crystal	space group	case	observed	theory	remark	result
SnGe4Si	P21	-	-	SCAN	-	theoretical band gap 0.1 eV
marcasite-type FeSe2	Pnnm	-	a = 4.783, b = 5.777, c = 3.579 Å (50 K, diffraction, on the paper's own axes), density 7.21 g/cm³ (ferroselite)	r2SCAN	-	cell length a 4.782 Å; unit-cell parameter b 5.759 Å; unit cell dimension c 3.583 Å; ρ 7.197 g/cm^3; mean NN distance 2.361 Å
rhombohedral ZnGeTi$_{2}$O$_{6}$	R3	-	-	r2SCAN	-	average volume per atom 11 Å^3/atom
rhombohedral cesium dichloroiodide	R$\bar{3}$m	-	-	r2SCAN	without LO-TO splitting	highest Γ-point phonon frequency 261 cm-1
β-silicon carbide	-	-1.5% uniaxial strain along [001], other dimensions held	unstrained SiC (3C, F-43m): hole mass 0.45 m_e	SCAN	-	hole effective mass (harmonic mean over directions) 0.479 m₀; strain energy E$_{s}$ 3.133 meV/atom; uniaxial stress σ (positive in tension) -6.248 GPa
copper(II) fluoride	-	2D sheet, +2.4% biaxial strain in its plane	-	PBE	-	CBM depth below vacuum 6.9 eV
monoclinic HfTi$_{2}$Ni$_{2}$Si$_{3}$	Pm	-	-	PBEsol	-	D(E) averaged from about 0.2 eV below to about 0.2 eV above E$_{F}$ 1.008 states/eV per atom
CdInAlSe4	-	sheet, on the lattice of CdInAlS4	-	HSE06@PBE	doubtful	CBM depth below vacuum 3.8 eV
half-Heusler lanthanum platinum bismuthide	-	-	-	PBEsol	-	softest optical mode frequency at q = 0 (negative if unstable) 89.54 cm-1
monoclinic Bi$_{2}$CSe	Cm	-	-	PBE	-	D(E) averaged from about 0.2 eV below to about 0.2 eV above E$_{F}$ 0.113 states/eV per atom
orthorhombic Mg$_{7}$HgSe$_{6}$Te$_{2}$	Amm2	-	-	LDA	-	formation energy -1.0 eV/atom
monoclinic Pt$_{2}$VSi	P2$_{1}$/m	-	-	r²SCAN+rVV10	-	D(E) averaged from about 0.2 eV below to about 0.2 eV above E$_{F}$ 0.659 states/eV per atom
zinc-blende indium phosphide	-	-	volume 25.41 Å³/atom (diffraction)	GFN1-xTB (tight binding)	-	average volume per atom 27 Å^3/atom
orthorhombic zirconium germanate	Cmmm	-	-	GW (G₀W₀@PBEsol)	-	theoretical band gap 2.9 eV
Co3Ag	Pmmm	-3% biaxial strain in the (001) plane	-	PBE	-	net magnetic moment μ 1.2 Bohr magnetons per atom
monoclinic iron(III) tantalate	P2$_{1}$/c	-	-	LAK	not the ground state; doubtful: it includes the strain energy of another functional's geometry	formation energy -2.6 eV/atom
SnGeS2	Pmc21	-	-	SCAN	-	m$_{e}$* 0.33 m₀
O3 Re1 S6 W2	Cmmm	-	-	PET-OMat-S (machine-learned potential)	-	bulk elastic modulus 92 GPa
orthorhombic ordered TiGe$_{0.5}$Si$_{1.5}$	C222	+2.4% uniaxial strain along [001]	-	MACE-MPA-0 (machine-learned potential)	-	strain energy E$_{s}$ 6.281 meV/atom; uniaxial stress σ (positive in tension) 5.740 GPa
cubic perovskite BaNbO$_{3}$	Pm$\bar{3}$m	+1.5% uniaxial strain along [110]	-	r2SCAN	-	theoretical band gap 0.0 eV
4H-Cu	P63/mmc	-	-	PBEsol	-	softest optical mode frequency at q = 0 (negative if unstable) 80.62 cm-1
hexagonal Ni$_{2}$Sn	P6$_{3}$/mmc	at 10 GPa	-	SCAN	-	average volume per atom 13 Å^3/atom
TaWO4	P-6m2	-0.75% biaxial strain in the (0001) plane	-	r²SCAN+SOC	-	theoretical band gap 0.0 eV
trigonal Zr$_{10}$Sn$_{7}$	P$\bar{3}$1m	-	-	SCAN	-	D(E) averaged from about 0.4 eV below to about 0.4 eV above E$_{F}$ 0.611 states/eV per atom
tetragonal Ag$_{2}$InTaO$_{5}$	P4mm	at 10 GPa	-	r2SCAN	-	relative volume variation -8.111 %
MnFeGe2	P6/mmm	-	-	PBE	doubtful: it includes the strain energy of another functional's geometry	formation energy -0.1 eV/atom
TiTaSi4	Amm2	-	-	PBEsol	-	D(E) averaged from about 0.2 eV below to about 0.2 eV above E$_{F}$ 0.429 states/eV per atom
rhombohedral Co$_{2}$CrFe$_{3}$O$_{8}$	R$\bar{3}$m	+1.5% biaxial strain in the (0001) plane, other dimensions held	-	PBE	-	D(E) averaged from about 0.4 eV below to about 0.4 eV above E$_{F}$ 0.744 states/eV per atom; spin polarization around the Fermi energy -8.57 %; maximum atom-resolved spin moment 3.574 μB; strain energy E$_{s}$ 4.616 meV/atom; mean in-plane normal stress in the tension-positive convention 5.024 GPa
orthorhombic ZrTa$_{2}$WC$_{4}$	Cmmm	-	-	PBEsol	-	D(E) averaged from about 0.2 eV below to about 0.2 eV above E$_{F}$ 0.306 states/eV per atom
rhombohedral ordered Cs$_{0.5}$Na$_{0.5}$F	R$\bar{3}$m	+1.5% biaxial strain in the (0001) plane	-	GW (G₀W₀@PBE)	-	theoretical direct gap E$_{g}$,dir 8.527 eV
orthorhombic CdTiH$_{3}$F$_{3}$	Pmmm	+2.4% uniaxial strain along [010]	-	PBEsol	-	D(E) averaged from about 0.2 eV below to about 0.2 eV above E$_{F}$ 0.137 states/eV per atom; spin polarization around the Fermi energy 65.75 %; maximum atom-resolved spin moment 0.320 μB; strain energy E$_{s}$ 4.604 meV/atom; uniaxial stress σ (positive in tension) 4.496 GPa
orthorhombic TiRu$_{3}$Al$_{6}$	Amm2	-	-	r²SCAN+rVV10	-	theoretical band gap 0.0 eV